With DFT-r2SCAN, we obtain for AuMgSrSiGe (C222₁) an average distance from Ge to its 5 nearest neighbors of 2.669 Å.
Calculations on V₂CSi (Pmn2₁) with DFT-PBEsol yield a volume per atom of 11 A^3/atom.
With MACE-MPA-0 (machine-learned potential), we obtain for GaAg₂YSi (Cmcm) an incompressibility of 81 GPa.
With DFT-r2SCAN, we obtain for Sc2CuAl (P4/mmm) a volume per atom of 18 A^3/atom.
With DFT-HSE06, we obtain for RbCsMgBrCl3 (I4mm) (+3% biaxial strain in the (001) plane) a unit cell dimension a of 5.240 Å, a c lattice constant of 16.99 Å, a ρ_calc of 3.054 g/cm³, a mean nearest-neighbour (NN) spacing of 2.827 Å, a shortest center-to-vertex distance in the Mg coordination polyhedron of 2.438 Å and a maximum distance from Mg to its first-shell neighbors of 2.649 Å.
With N12, we obtain for ferroelectric LiNbO3 (R3c) a volume per atom of 10 A^3/atom. As measured, it has a volume of 10.62 Å³/atom (300 K, diffraction).
With DFT-PBEsol, we obtain for Sn₂AgIn₂ (P3m1) a bulk resistivity × MFP, c direction of 8.509 10⁻¹⁶ Ω m².
With AK13, we obtain for TlCdCsF₄ (I4mm) an effective mass of electrons of 0.82 m_e.
Calculations on SrKSb (P4/nmm) (on the lattice of KCaSb) with DFT-HSE06 yield a calculated lowest direct bandgap of 2.063 eV and a median of the optical transition energies of 4.185 eV.
With r2SCAN+rVV10, we obtain for Ba2Zn4AlGaIn2 (Amm2) a volume per atom of 24 A^3/atom.
With DFT (LDA), we obtain for TlCdF₆ (P1̄) a volume per atom of 14 A^3/atom.
With DFT-HSE06, we obtain for AlCrCl₆ (R3̄) a volume per atom of 21 A^3/atom.
Calculations on Al₃GaSb₃As (Pm) with DFT (LDA) yield a polycrystalline longitudinal elastic wave velocity v_l of 4.764 km/s, a polycrystalline transverse sound velocity of 2.680 km/s and a Debye temperature derived from elastic moduli of 297.0 K.
Calculations on Y₃CdN (Pm3̄m) with HSEsol (remark: without LO-TO splitting) yield a maximum zone-center phonon frequency (no LO-TO splitting) of 357 cm^-1.
With HLE16, we obtain for CsAgAu2Se2 (C2/m) a relative permittivity ε_r (electronic contribution, averaged over directions) of 3.732 and a direction-averaged n(0) of 1.932.
Calculations on ZnGeTe₂ (P3m1) with revM06 yield a calculated energy gap of 2.9 eV.